First-principles data

Compound; Space group; Method; Result; lab value
ZrTi₄N₂ (zirconium titanium nitride); R3̄m; r2SCAN meta-GGA; formation enthalpy -1.2 eV atom⁻¹; -
K2CaInSb2; Ibam; r²SCAN+rVV10; "average QTAIM atomic volume of K 25.5 Å³; average QTAIM atomic volume of Ca 16.3 Å³; average QTAIM atomic volume of In 29.7 Å³; average QTAIM atomic volume of Sb 59.1 Å³"; -
CsFeCr2O8; P-3; r²SCAN with spin–orbit coupling; "MAE per unit volume 0.038 MJ/m³; anisotropy energy E_ani 0.047 meV per magnetic atom"; -
C₁₀H₂₃N₂O₂PS₂; P1̄; r²SCAN+rVV10; electron band mass 9.60 m_e; -
Ca2YPaN4; P2/m; r²SCAN with spin–orbit coupling; "valence-band spin-splitting energy 0.00 meV; spin-splitting parameter α of the valence band 0.00 eV Å; spin-splitting energy ΔE (CB) 0.00 meV; conduction-band spin-splitting constant α 0.00 eV Å"; -
La₄Rh₃Si (lanthanum rhodium silicide); Pmm2; r2SCAN meta-GGA; "Vzz at the Si nucleus -1.39 ×10²¹ V/m²; ηQ(Si) 0.15"; -
RbPbBiO₃ (rubidium lead bismuth oxide); P2₁/m; r2SCAN meta-GGA; "convex hull distance ΔE_hull 34 meV atom⁻¹; cohesive energy Ec 3.75 eV atom⁻¹; crystallographic density Dx 7.39 g/cm^3; ΔHf (incl. SOC) -1.254 eV atom⁻¹"; -
C₁₂H₁₆Cl₄N₂O₆Pt; P1̄; r²SCAN+rVV10; V/N 11 A^3/atom; volume 11.36 Å³/atom (173 K, diffraction)
Ba3NiTa2O9; P-3m1; r²SCAN+U; "convex hull distance ΔE_hull 0.0 meV atom⁻¹; crystallographic density Dx 7.95 g/cm^3; ΔHf (incl. SOC) -3.142 eV atom⁻¹"; density 8.017 g/cm³ (1:2 ordered hexagonal perovskite, theoretical density from lattice parameters)
intermetallic InGa₂Sn₄; Cmmm; r2SCAN meta-GGA; "reflectivity at 450 nm 85 %; reflectivity at 550 nm 84 %; reflectivity at 633 nm 84 %; reflectivity at 650 nm 84 %"; -
Ca4AuGe3; Pmm2; r2SCAN meta-GGA; "plasma frequency 2.37 eV; Fermi velocity vF (rms) 3.04 ×10⁵ m/s; ρ0λ product 32.3 ×10⁻¹⁶ Ω m²; min. plasma freq. 1.17 eV; ωp,max 3.26 eV; product of bulk resistivity and mean free path (ρ0λ) along the optimal axis 20.4 ×10⁻¹⁶ Ω m²"; -
intermetallic Pd₁₅GaBi₄; P4/mmm; r2SCAN meta-GGA; "Bi 6s electron count per atom (filled states) 1.7; mean energy of the filled bismuth 6s states measured from the Fermi level -11.53 eV; Bi 6p electron count per atom (filled states) 2.9; mean energy of the filled bismuth 6p states measured from the Fermi level -4.78 eV"; -
Sc5AgIn6; Immm; r2SCAN meta-GGA; "distance between the nearest scandium and indium atoms 3.06 Å; distance between the nearest silver and indium atoms 3.10 Å"; -
Rh₂MnSi (rhodium manganese silicide); P4/mmm; r2SCAN meta-GGA; ρλ along the worst axis 29.7 ×10⁻¹⁶ Ω m²; -
GeH₂I₂S; Cmc2₁; r²SCAN with spin–orbit coupling; r2SCAN band gap with spin-orbit coupling 1.50 eV; -
CsBiCuF6; P1; r²SCAN+U; "distance between the nearest copper and fluorine atoms 1.89 Å; distance between the nearest bismuth and fluorine atoms 2.12 Å; distance between the nearest cesium and fluorine atoms 2.92 Å"; -
intermetallic La₈Au₂In; C2/m; r2SCAN meta-GGA; formation enthalpy -0.4 eV atom⁻¹; -
intermetallic NiZn₂In; Cmcm; r2SCAN meta-GGA; "Vzz at the Ni nucleus -1.76 ×10²¹ V/m²; ηQ(Ni) 0.18; unsigned quadrupole coupling constant (QCC) of Ni 6.88 MHz; highest ν_NQR(Ni) 3.46 MHz; Vzz at the Zn nucleus 4.89 ×10²¹ V/m²; ηQ(Zn) 0.56"; -
NaMnSeS; Pmmn; r2SCAN meta-GGA; "distance between the nearest manganese and sulfur atoms 2.36 Å; distance between the nearest manganese and selenium atoms 2.48 Å; distance between the nearest sodium and sulfur atoms 2.83 Å"; -
CoPt8; I4/mmm; r2SCAN meta-GGA; "magnetization 0.37 T; electron spin polarisation at εF -16 %"; -
SrIr₂Zn₂B (strontium iridium zinc boride); P4/mmm; r2SCAN meta-GGA; bulk modulus 130 GPa; -
SrAu₂F₈ (strontium gold fluoride); Pnnm; r2SCAN meta-GGA; "DOS effective mass md* of the conduction band 12 m_e; effective density of states for electrons at T = 300 K 1e+21 per cm³; energy difference between the first and second conduction bands 0.00 eV; mh 13 m_e; hole DOS mass mdh 18 m_e; effective density of states in the valence band at 300 K 1.9e+21 per cm³"; -
K₂PbNpO₆ (potassium lead neptunium oxide); Fm3̄m; HSE06 hybrid DFT; calculated band-gap energy 2.6 eV; -
Mg₂IrSi (magnesium iridium silicide); P6₃/mmc; r2SCAN meta-GGA; "imaginary part of the dielectric constant due to interband transitions at 0.5 eV 1.4; imaginary part of the dielectric constant due to interband transitions at 0.75 eV 0.43; imaginary part of the dielectric constant due to interband transitions at 1 eV 6.2; imaginary part of the dielectric constant due to interband transitions at 1.25 eV 15; imaginary part of the dielectric constant due to interband transitions at 1.5 eV 16; imaginary part of the dielectric constant due to interband transitions at 2 eV 13"; -